DFT results

| Crystal | Space group | Case | observed | Functional | Result |
|---|---|---|---|---|---|
| Cr2 Ni1 S4 | C2/m, No. 12 | - | - | r²SCAN | formation energy -0.9 eV per atom |
| As3 F1 Mg5 O12 | P6$_3$/m, No. 176 | - | - | r²SCAN | density 3.91 g/cm³; energy above competing phases 61 meV/atom; cohesive energy 4.78 eV/atom |
| Ba3Ru2O9 | R-3c | double counting: following, kelvin: 600 | - | r2SCAN+DMFT at 600 K | magnetic ions' share of the states at the poorer edge of the gap by DMFT, taken as 0 if there is no gap or a wide band sets it 0.00 % |
| tetragonal zircon BiVO4 | I41/amd | - | volume 14.63 Å³/atom (diffraction) | HSE06 | volume 14 Å³ per atom |
| Li3 O8 Sc5 | R$\bar{3}$m, No. 166 | - | - | anisotropic Eliashberg theory in r2SCAN | superconducting temperature by anisotropic Eliashberg theory in r2SCAN, with any correction for spin-orbit coupling 4.1 K |
| orthorhombic barium carbonate | Pnma, No. 62 | - | - | HSE06 | net magnetic moment 0.0 μB per atom |
| In1 Sc1 Zn1 | P$\bar{6}$2m, No. 189 | - | - | r2SCAN, with independent particles | film's extinction coefficient k at 248 nm 2.92; film's refractive index n at 248 nm 1.45 |
| Ag2CdSnTe4 | I-42m | - | - | r2SCAN+rVV10 | net magnetic moment 0.0 μB per atom |
| Mo1 Pd2 (110) surface | Immm, No. 71 | - | - | r2SCAN+rVV10 | work function 5.0 eV |
| Ag2 In4 Sc1 | P4/mmm, No. 123 | - | - | r²SCAN | phonon-limited resistivity at 300 K along the best direction in r2SCAN, with any correction for spin-orbit coupling 16.04 μΩ cm |
| Al1 O1 Ti3 | Cmcm, No. 63 | - | - | r2SCAN, from the optical spectrum | plasma energy of the free electrons 3.07 eV |
| C3 Hf4 Pd1 | R$\bar{3}$m, No. 166 | - | - | r²SCAN | volume 14 Å³ per atom |
| Hf3 Se2 | I4/mmm, No. 139 | - | - | Ziman's formula (on r2SCAN's electron-phonon coupling, with PBEsol's spin-orbit correction) | rise of the phonon-limited resistivity with temperature at 300 K in r2SCAN, with any correction for spin-orbit coupling 0.347 % per K |
| molybdenum oxide trifluoride | Cmcm, No. 63 | - | - | r²SCAN | net magnetic moment 0.0 μB per atom |
| Bi4 Sc5 Te1 | I4/m, No. 87 | - | - | the Boltzmann equation for a metal (r2SCAN, scaled by Ziman's formula, with PBEsol's spin-orbit correction) | phonon-limited resistivity at 77 K by Ziman's formula in r2SCAN, with any correction for spin-orbit coupling 4.17 μΩ cm |
| sodium carbodiimide | C2/m, No. 12 | - | - | r²SCAN | density 2.24 g/cm³; energy above competing phases -161 meV/atom; cohesive energy 4.45 eV/atom |